Calculated properties

When tetragonal HfSn2O6 (P42/mnm, #136) is calculated with evGW0 from r²SCAN, the least direct gap by evGW0 is 4.88 eV.
When tetragonal Ti2Pt2GeSi (P-4m2, #115) is calculated with r2SCAN, the net moment is 0.00 μB/atom.
We ran HSE06 on monoclinic CuMg2O3 (C2/m, #12) and found that its volume is 9.4 Å³/atom.
We ran HSE06, as a correction to r²SCAN+U+rVV10 on a (010) slab of wolframite-type nickel tungstate and found that its ionisation energy by HSE06 is 7.53 eV and its electron affinity by HSE06 at the most stable face is 3.57 eV.
We ran r2SCAN on tetragonal Mg7Zn5O12 (P4/mmm, #123) and found that its calculated least direct gap is 3.88 eV.
When monoclinic MgTi2O2(AsO4)2 (P21/c, #14) is calculated with r²SCAN+rVV10, the density-of-states mass of the electrons is 9.37 mₑ, the density-of-states mass of the holes is 7.20 mₑ, the electrons' least distance to the next band, among the states near their edge is 0.00 eV, the electron mass in the lightest direction is 5.58 mₑ, the electron mass in the heaviest direction is 12.72 mₑ and the distance from the electrons' edge to the other spin's is 0.00 eV.
We ran r²SCAN+rVV10 on rhombohedral Cs5Y4O8 (R-3m, #166) and found that its energy of formation is -2.64 eV/atom.
We ran r2SCAN on monoclinic Hf3Ti3C5O (Cm, #8) and found that its bulk modulus is 230 GPa.
When cubic Cs6Ga12Ge13Si4Sb5 (F-43m, #216) is calculated with r²SCAN+rVV10, the volume is 25.4 Å³/atom.
When trigonal TlIn2(BO3)3 (P-3c1, #165) is calculated with G0W0 from r²SCAN, the calculated band gap by G0W0 is 4.18 eV.
We ran r2SCAN on hexagonal Sm2Ni2I (P63/mmc, #194) (remark: 4f moments left out; the magnetic order is undecided) and found that its largest atomic moment is 0.10 μB, its magnetisation is 0.01 T, its size of the spin polarisation at Fermi level is 15 % and its lead of parallel spins over the best other order is 0.0 meV per magnetic atom.
We ran PBEsol on hexagonal thorium monocarbide (P63/mmc, #194) and found that its volume is 18.4 Å³/atom. In experiments on ThC (Fm-3m), the volume is 24.46 Å³/atom (diffraction).